Calculated properties

| Crystal | Space group | System | observed | Functional | Theoretical E_g (direct) [eV] |
|---|---|---|---|---|---|
| Li8GeO6 | R-3, #148 | +1.6% biaxial (0001) strain at constant perpendicular cell length | - | GGA-PBEsol | 4.004 |
| strontium lead hafnium oxide (SrPbHf2O6) | P4/mmm, #123 | - | - | GGA-PBE | 3.161 |
| KLaTi2O6 | I-42m | +3% biaxial strain in the (001) plane | - | HSE | 3.265 |
| sodium thioantimonate | I-43m, #217 | shear strain of +6.75% between the [001] and [110] directions | - | SCAN | 2.145 |
| TiSiO4 | Cmcm | - | - | r²SCAN | 2.209 |
| potassium bismuth zirconium oxide (KBiZr2O6) | I-42m, #121 | - | - | HSEsol | 3.496 |
| Zn2SiGeN4 | Pc, #7 | +2% biaxial (001) strain at constant perpendicular cell length | - | HSE06@PBE | 3.905 |
| potassium tin chloride (KSn2Cl5) | I4/mcm, #140 | 4 GPa | - | HSE | 3.793 |
| In2GaAlS5O | Cm | - | - | HSE06@PBE | 1.597 |
| tausonite (strontium titanate) | - | uniaxially strained by +1.5% along [001] | unstrained SrTiO3 (cubic perovskite, Pm-3m): smallest direct gap 3.77 eV (single crystal, 300 K, spectroscopic ellipsometry) | PW91 | 2.159 |
| barium tungsten oxide (Ba2WO5) | Pnma, #62 | - | band gap 3.9 eV (powder, UV-vis diffuse reflectance) | GGA-PBE | 2.826 |
| SiO2 | C2221 | - | SiO2 (P42/mnm): optical gap 8.75 eV (single crystal, 290 K, optical absorption threshold) | r²SCAN | 6.334 |